Simulation summary

crystal	symmetry	case	functional	volume [Å^3/atom]	lab value
ordered Mg₀.₇₅Zn₀.₂₅Se₀.₂₅Te₀.₇₅	Pm	-	MACE-MPA-0 (machine-learned potential)	31	-
Zr₄AgAl₃	I4/mmm	-	r2SCAN-L	19	-
ordered ZnS₀.₄Se₀.₂Te₀.₄	R3m	+0.5% uniaxial strain along [1-100]	Stillinger-Weber (force field)	24	-
A15 V₃Sn	-	+1% biaxial strain in the (001) plane	CHGNet 0.3.0 (machine-learned potential)	15	unstrained V3Sn (Pm-3n): volume = 15.39 Å³/atom (diffraction)
SrNiCl6	R-3m	-	DFT (r2SCAN)	24	-
BiSbV₂O₈	P2	-	PET-MAD-S 1.6 (machine-learned potential)	16	-
CsAcOSe	R3m	-	DFT-PBEsol	29	-
LuBrI2	P21/m	-1.5% biaxial strain in the (010) plane	rVV10	35	-
PdCu₇	Fm-3m	-	DFT-PBEsol	12	-
In4NAs2Sb	P3m1	-	DFT (r2SCAN)	27	-
ordered Cs₂AuP₀.₅Sb₀.₅	Amm2	-	DFT (r2SCAN)	39	-
rock-salt gallium monotelluride	-	-3% uniaxial strain along [111]	hybrid DFT (HSE06)	25	unstrained GaTe (C2/m): volume = 29.94 Å³/atom (diffraction)